First-principles data

r2SCAN+SOC run on orthorhombic AuF11Pd2 (Ibam) finished: r2SCAN gap with SOC = 0.93 eV
r2SCAN+SOC run on cubic potassium hexafluoroantimonate (Ia-3) finished: r2SCAN gap with SOC = 6.31 eV
r2SCAN+SOC run on monoclinic Ag2SeTe3Y2 (Cm) finished: r2SCAN gap with SOC = 0.90 eV
r2SCAN+SOC run on monoclinic FS2TlZr (P21/m) finished: r2SCAN gap with SOC = 1.44 eV
r2SCAN+SOC run on Ba2RhO3F (P4/nmm) finished: r2SCAN gap with SOC = 0.06 eV
r2SCAN+SOC run on NaGaCr2O8 (C2/m) finished: r2SCAN gap with SOC = 2.49 eV
r2SCAN+SOC run on orthorhombic BiFO4S (Pnma) finished: r2SCAN gap with SOC = 3.53 eV
r2SCAN+SOC run on CsTl(SO4)2 (P-3) finished: r2SCAN gap with SOC = 3.16 eV
r2SCAN+SOC run on trigonal bismuth selenide (P-3m1) finished: r2SCAN gap with SOC = 0.12 eV; vs lab value: Bi2Se3 (tetradymite type, R-3m): band gap 0.28 eV
r2SCAN+SOC run on MoSBr (F-43m) finished: r2SCAN gap with SOC = 1.03 eV
r2SCAN+SOC run on triclinic C14H15BrO4S (P-1) finished: r2SCAN gap with SOC = 3.65 eV
r2SCAN+SOC run on orthorhombic C10H14N4O4S (Fdd2) finished: r2SCAN gap with SOC = 3.28 eV
r2SCAN+SOC run on monoclinic Br2Ca3Cl6Mg (C2/m) finished: r2SCAN gap with SOC = 5.06 eV
r2SCAN+SOC run on La3ScO6 (Cmc21) finished: r2SCAN gap with SOC = 4.36 eV
r2SCAN+SOC run on triclinic C10H14B2Cl4N2O4Pd (P-1) finished: r2SCAN gap with SOC = 1.92 eV
r2SCAN+SOC run on monoclinic P2S6SbTl (P21) finished: r2SCAN gap with SOC = 2.08 eV; vs lab value: band gap 2.34 eV (powder, diffuse reflectance)